Computed values

MgAg₂ZrSe₄ (space group I-4), (001) plane strained biaxially by +2.4% | M06-SX | calculated smallest direct gap 3.425 eV | harmonic average of the effective mass of holes over crystal directions 1.025 m₀
C₈H₄N₂Se₂ (space group P2₁/c), keeping the C₈H₄N₂S₂ lattice | DD-r2SCANH | calculated smallest direct gap 4.668 eV
C₆H₁₀N₄O (space group P-1) | rVV10 | calculated smallest direct gap 3.774 eV
Cu2InAlSSe3 (space group P1) | PBE0 | calculated smallest direct gap 2.285 eV | optical transition energy (median) 6.774 eV
trirutile Li₂TiF₆, P = 9 GPa | LDA (VWN) | calculated smallest direct gap 4.551 eV
pyrochlore Y₂Zr₂O₇, uniaxially strained by +3.6% along [001] | AM05 | calculated smallest direct gap 2.847 eV
8H-SiC (space group P6₃mc), -2.4% (11-20) biaxial strain, out-of-plane dimension fixed | GFN1-xTB (tight binding) | calculated smallest direct gap 2.831 eV [experimental value: unstrained SiC (3C, F-43m): smallest direct gap = 6.0 eV (298 K)]
C₄H₆N₄O₃Se₂ (space group P-1), keeping the C₄H₆N₄O₃S₂ lattice | HSEsol | calculated smallest direct gap 4.044 eV | harmonic average of the effective mass of holes over crystal directions 3.487 m₀
KBrI6 (space group R-3m) | DD-RSH-CAM | calculated smallest direct gap 2.482 eV
In₃AlO₆ (space group Cmc2₁) | HSE06 | calculated smallest direct gap 2.392 eV
Sr₂In₃GaO₈ (space group R-3m) | GW (G0W0 from PBEsol) | calculated smallest direct gap 3.185 eV
C6H6N2O4S (space group Cc), +2.25% shear strain between [001] and [010] | PBEsol+D3(BJ) | calculated smallest direct gap 2.805 eV
CaGeO₃ wollastonite, (001) plane strained biaxially by +2.4% | HSE12s | calculated smallest direct gap 5.608 eV
Cs₃VO₂S₂ (space group Imm2) | PBEsol+U | calculated smallest direct gap 2.519 eV
Ag2CO3 (space group P21/m), +1% uniaxial strain along [001] | r2SCAN | calculated smallest direct gap 1.533 eV
rhombohedral Bi₂Se₃ | HSE06+D3 | calculated smallest direct gap 0.918 eV [experimental value: band gap = 0.27 eV (tetradymite, 298 K)]
AlPb₂TaO₆ (space group I4/m), P = 6 GPa | PBEsol | calculated smallest direct gap 2.555 eV
C₆H₁₀Cl₄N₄Pt (space group P-1), P = 0.5 GPa | MS0 | calculated smallest direct gap 2.797 eV
CdS (space group P6₃mc) | HSE06 | calculated smallest direct gap 2.123 eV [experimental value: CdS (sphalerite, F-43m): band gap = 2.4 eV]
BeHg3S2Se2 (space group R3m), on the lattice of BeCd3S2Se2 | HSE06 | calculated smallest direct gap 0.565 eV
ScAl₃B₂N₆ (space group P3m1), P = 10 GPa | PBE0 | calculated smallest direct gap 4.070 eV
SnC₂N₂S₂ (space group P-1) | DD-r2SCANH | calculated smallest direct gap 3.833 eV [experimental value: optical gap = 3.37 eV (powder, diffuse reflectance)]
Cu₂SiSe₃ (space group P2₁/c), (001) plane strained biaxially by -1.5% | HSE06 | calculated smallest direct gap 1.965 eV
PbCdTe2 (space group P3m1) | HSE06@PBE | calculated smallest direct gap 1.913 eV